* Ga2Sc3N5 (C2/m), +3% biaxial strain in the (010) plane: DFT (r2SCAN) cell volume per atom 11.2 Å³/atom
* nickel(II) titanate (No. 146): rigid-ion Morse (force field) (remark: without LO-TO splitting) highest optical phonon frequency at Γ 803 1/cm [experimental value: NiTiO3 (R-3): highest zone-centre phonon 705 cm⁻¹ (powder, Raman spectroscopy)]
* MoAs2 (Cmc21), at 6 GPa: rMS-RPBEl cell volume per atom 16.3 Å³/atom [experimental value: MoAs2 (C2) at ambient pressure: volume 16.77 Å³/atom (diffraction)]
* H4Pb2CuO4Cl2 (No. 99): SCAN net magnetic moment μ 0.08 μB per atom
* Hf5C4N (No. 166): DFT (r2SCAN) formation enthalpy -1.34 eV per atom
* CoAg2Cu3Sn6 (P3m1): MACE-MPA-0 (machine-learned potential) (remark: without LO-TO splitting) highest optical phonon frequency at Γ 194 1/cm
* Cu2HgGeSe2Te2 (Amm2): DFT (LDA) calculated energy band gap 0.00 eV
* Ba6MgLi (No. 139): hybrid DFT (HSE06) (remark: without LO-TO splitting) highest optical phonon frequency at Γ 201 1/cm
* ScV2Ga4 (No. 139): HSEsol calculated energy band gap 0.00 eV
* TiFe2Si3 (No. 65): DFT (LDA) cell volume per atom 13.4 Å³/atom
* CH4N2S (Pmc21), at 4 GPa: MACE-MPA-0+D3(BJ) (machine-learned potential) cell volume per atom 9.1 Å³/atom
* Sr6SnO8 (No. 225): DFT (PBEsol) lowest zone-center optical phonon frequency (negative if imaginary) 72.49 1/cm, mean high-frequency relative permittivity 3.652, isotropically averaged refractive index n(λ → ∞) 1.911, extraordinary minus ordinary refractive index 0.000
* PbCd3Te4 (R3m): LAK (remark: doubtful: it includes the strain energy of another functional's geometry) formation enthalpy -0.53 eV per atom
* Mg3WN4 (C2/m): HSEsol calculated Eg^dir 3.659 eV
* HfTiN (No. 129): DFT (PBEsol) lowest zone-center optical phonon frequency (negative if imaginary) 128.6 1/cm
* CrFe5Ga2 (No. 139): PBEsol+DMFT largest persistent d-electron local moment in the paramagnet 1.983 μ_B, instantaneous d-shell moment (maximum over sites) 2.416 μ_B